Simulation summary

Within r²SCAN, Ag2BaSiTe4 (I222) is found to have an atomic volume of 33 A^3/atom.
AsBiIn2 (I-42d) was studied in r²SCAN (remark: without LO-TO splitting), where its maximum zone-center phonon frequency (no LO-TO splitting) equals 206 1/cm.
Within r2SCAN+D3(BJ), PtS6SnTi (P3m1) is found to have an electron effective mass m* of 0.94 m_0.
Within HSE, O6Sr2TiZr (C2/m) ((001)-plane biaxial strain: +0.8%) is found to have a calculated bandgap of 4.1 eV.
Ga2MgSe4 (Fd-3m) was studied in r²SCAN, where its heat of formation equals -0.8 eV per atom.
Bi2NaO6Sc (R3) ((0001)-plane biaxial strain: +1.5%) was studied in r²SCAN, where its min. optical phonon freq. at Γ (imag. as negative) equals 108.3 1/cm.
Within r²SCAN, As2Mo (C2/m) ([001] axis strained uniaxially by +4.5%) is found to have a first-shell Mo bond distance (max.) of 3.290 Å and an average lateral strain of -1.060 %.
Within GGA-PBEsol, wurtzite SZn (P6_3mc) (+6.75% [0001]/[11-20] shear strain) is found to have a min. optical phonon freq. at Γ (imag. as negative) of 68.84 1/cm, an isotropic average of the lattice thermal conductivity tensor at 300 K of 35.81 W m-1 K-1, a κL (⊥ c, 300 K) of 35.94 W m-1 K-1, a c-axis lattice thermal conductivity at 300 K of 35.53 W m-1 K-1 and an orientation-averaged phonon thermal conductivity at 300 K for isotopically pure material of 39.96 W m-1 K-1. Experiment gives unstrained SZn (phase not stated) a thermal conductivity of 27 W/(m K) (polycrystal, CVD, multispectral grade). Experiment gives unstrained SZn (wurtzite, P63mc) a thermal conductivity of 27 W/(m K) (in the basal plane). Experiment gives unstrained SZn (zincblende, F-43m) a thermal conductivity of 26.4 W/(m K) (273 K, mineral).
AlGaP2 (P-4m2) ((001)-plane biaxial strain: +1%) was studied in GGA-PBEsol (remark: without LO-TO splitting), where its maximum zone-center phonon frequency (no LO-TO splitting) equals 430 1/cm.
Within r2SCAN-L, Ba2FeO6Sc (Fm-3m) (remark: not the ground state) is found to have an atomic volume of 13 A^3/atom.
C4MgN4PbS4 (I-4) was studied in r²SCAN, where its calculated lowest direct bandgap equals 2.593 eV.
L21 AlCo2Ti ([110] axis strained uniaxially by +1%) was studied in vdW-DF-cx, where its DOS within ~0.2 eV of EF equals 0.545 states/eV per atom, its avg. Fermi velocity vF equals 2.889 10⁵ m/s, its spin polarization P close to the Fermi level equals 45.51 % and its max. atomic spin moment ms equals 0.519 μ_B. In experiments on unstrained AlCo2Ti (Fm-3m), the ordered moment is 0.35 μB (for Co).
Within PET-OMat-S (machine-learned potential), ZrTi2AgIn2 (I4/mmm) is found to have a heat of formation of -0.1 eV per atom.
Within MACE-MPA-0+D3(BJ) (machine-learned potential), wolframite-type GaTaO4 (P2/c) (+1.2% biaxial strain in the (001) plane) (remark: without LO-TO splitting) is found to have a maximum zone-center phonon frequency (no LO-TO splitting) of 796 1/cm.
SbTe5 (P2/m) ((001)-plane biaxial strain: +3%) was studied in DFT-LDA, where its DOS within ~0.2 eV of EF equals 0.616 states/eV per atom and its avg. in-plane stress (+ = tension) equals 1.040 GPa.
HfMoN6Ti4 (P4/mmm) was studied in optB88-vdW (remark: doubtful: it includes the strain energy of another functional's geometry), where its heat of formation equals -1.8 eV per atom.
Within PET-OMat-S (machine-learned potential), Ba3Sr3P3ICl2 (Cm) (-3.6% biaxial strain in the (001) plane) is found to have an E_strain of 17.36 meV atom⁻¹ and an avg. in-plane stress (+ = tension) of -2.253 GPa.
Within r²SCAN, LiPd6Pt4Zn (I4/mmm) is found to have a DOS within ~0.4 eV of EF of 1.075 states/eV per atom.
Within r²SCAN, Ba2Ga3Si (P6/mmm) ((11-20)-plane biaxial strain: -3%) (remark: without LO-TO splitting) is found to have a maximum zone-center phonon frequency (no LO-TO splitting) of 339 1/cm.
LaLiTe2 (R-3m) was studied in optB88-vdW, where its heat of formation equals -1.4 eV per atom.
Within HSE, alpha-Sn (Fd-3m) ((001)-plane biaxial strain: +1.2%) is found to have an E_strain of 1.977 meV atom⁻¹ and an avg. in-plane stress (+ = tension) of 0.804 GPa.
Ba4Ge3O10 (I4/mmm) (+1.5% strain along the [110] axis, no transverse cell relaxation) was studied in HSE, where its min. optical phonon freq. at Γ (imag. as negative) equals 64.05 1/cm.
Within GGA-PBEsol, Ca4IrLa4Ru (I4/mmm) ((001)-plane biaxial strain: -0.5%) is found to have an atomic volume of 35 A^3/atom.
Within WC, NTa2Zr (P4/nmm) is found to have a DOS within ~0.2 eV of EF of 0.655 states/eV per atom.
Within HSE12s, NiPSr2 (Amm2) (lattice fixed to that of Ca2NiP) is found to have a calculated bandgap of 0.0 eV.
H4In3Te4Tl (P1) was studied in GGA-PBEsol, where its electron effective mass m* equals 0.36 m_0.
Within vdW-DF3-opt1, Al2GaInN4 (R-3m) ((0001)-plane biaxial strain: +2%) is found to have a calculated bandgap of 1.7 eV.
As2Ca2Cd (Cmc2_1) was studied in r²SCAN, where its calculated bandgap equals 1.4 eV. When it is measured, the band gap is 1.0 eV (UV/vis absorption).
F6K2Pb (P-3m1) was studied in HISS, where its calculated bandgap equals 6.9 eV.
Within HSE, Mo5Pt (Cmmm) (lattice fixed to that of V5Pt) is found to have a DOS within ~0.2 eV of EF of 0.698 states/eV per atom.
In2Pb2STe4 (P-3m1) was studied in DFT-LDA, where its second-order elastic constant C33 equals 41.12 GPa, its second-order elastic constant C44 equals 9.38 GPa and its Poisson's ratio from the Hill-averaged bulk and shear moduli equals 0.342.
InO3Sc (Pna2_1) was studied in GGA-PBEsol, where its electron effective mass m* equals 0.37 m_0.